Q: What does HSE06@PBE give for In1 Sr2 Te5 Y1 [Cmc21]?
A: The calculated electronic band gap is 1.49 eV.

Task: estimate the PBEsol result for Fe7Pt8Ni [Cmmm] (at 16 GPa).
Answer: calculated electronic band gap 0.00 eV

Q: What does HSE06@PBE give for Cl3 K2 Na1 [P-3m1] (+2.4% isotropic strain within the (0001) plane)?
A: The calculated electronic band gap is 6.10 eV.

Task: estimate the r2SCAN result for rutile GeO2.
Answer: calculated electronic band gap 2.40 eV
Experiment gives GeO2 (P42/mnm) a band gap of 4.68 eV (rutile).

Q: What does PBE give for Al1 F4 Tl1 [C2/c]?
A: The calculated electronic band gap is 4.41 eV.

Q: What does HSE06@PBE give for Ga1 In1 N2 [P-4m2]?
A: The calculated electronic band gap is 1.15 eV.
In experiments on In0.5Ga0.5N (alloy, wurtzite, P63mc), the band gap is 1.75 eV (film, 295 K, optical absorption).

Task: estimate the r2SCAN result for B11 TiAu.
Answer: calculated electronic band gap 0.00 eV

Q: What does GW (G0W0@PBEsol) give for Al1 Ga1 N2 [P3m1] (+1% uniaxial deformation along [11-20])?
A: The calculated electronic band gap is 4.25 eV.

Task: estimate the PBE result for a nanosheet of Ge1 S1 (uniaxial Δa/a0 = +1.5% at fixed transverse dimensions, with a the shortest lattice vector).
Answer: calculated electronic band gap 1.84 eV

Task: estimate the r2SCAN result for CsCl-type SiRu [Pm-3m].
Answer: calculated electronic band gap 0.00 eV
As measured, SiRu (P213) has a band gap of 0.31 eV (activated resistivity).

Q: What does RPBE give for Cu4 La1 Ni1 [Cmmm]?
A: The calculated electronic band gap is 0.00 eV.

Q: What does HSE06@PBE give for As2 Ga3 P1 [P63mc] (-0.8% isotropic strain within the (10-10) plane)?
A: The calculated electronic band gap is 1.45 eV.